With PBE, we obtain for rhombohedral ZnSiN2 (R3m, no. 160) (remark: doubtful: it includes the strain energy of another functional's geometry) a formation energy of -0.6 eV per atom.
Calculations on Na3BiSe3 (P213) (at 2 GPa) with PET-OMat-S+D3(BJ) (machine-learned potential) yield a volume of 23 Å³ per atom.
With r2SCAN, we obtain for tetragonal GaBP2 (P-4m2, no. 115) a volume of 16 Å³ per atom.
Calculations on monoclinic Sn4Au2NiCo (C2/m, no. 12) with WC yield a formation energy of -0.1 eV per atom.
With PBE, we obtain for rhombohedral SnGe2Si2 (R3m, no. 160) (at 2 GPa) a volume of 24 Å³ per atom.
With PBEsol, we obtain for tetragonal AlSnCoRu (P4mm, no. 99) (+1% biaxial strain in the (001) plane) a net magnetic moment of 0.1 μB per atom.
Calculations on Al2SeS (P-6m2) with HSE06@PBE yield a computed band gap of 1.9 eV.
Experimentally, unstrained CaH2O2 (P-3m1) has a volume of 10.96 Å³/atom (298 K, diffraction). With r²SCAN+D4, we obtain for trigonal CaH2O2 (P-3m1, no. 164) (+4.5% biaxial strain in the (0001) plane) a volume of 11 Å³ per atom.
Calculations on hexagonal MnNBr (P-6m2, no. 187) with r2SCAN (remark: not the ground state; doubtful: it includes the strain energy of another functional's geometry) yield a formation energy of -0.5 eV per atom.
Calculations on a sheet of MgP2SnS6 (-0.8% biaxial strain in its plane) with r2SCAN yield a computed band gap of 2.1 eV.
Calculations on CsKHfF6 (P3m1) (+2.4% biaxial strain in the (0001) plane) with PBE yield a volume of 19 Å³ per atom.
With LDA, we obtain for rhombohedral Mg5S3Se2 (R3m, no. 160) a volume of 24 Å³ per atom.
Calculations on wurtzite SiGe with LDA yield a volume of 21 Å³ per atom.
With rigid-ion Morse (force field), we obtain for hexagonal TiSiO4 (P-6m2, no. 187) (+1% uniaxial strain along [11-20], other dimensions held) an energy relative to the unstrained cell of 0.987 meV/atom and a uniaxial stress, positive in tension of 1.571 GPa.
Calculations on tetragonal Sn5PbBa4O15 (P4/mmm, no. 123) (+6.75% shear strain between [100] and [001]) with r2SCAN (remark: doubtful) yield a hole mass (harmonic mean over directions) of 1.061 m_e.
With r2SCAN, we obtain for monoclinic InSc5N6 (P2/m, no. 10) a volume of 12 Å³ per atom.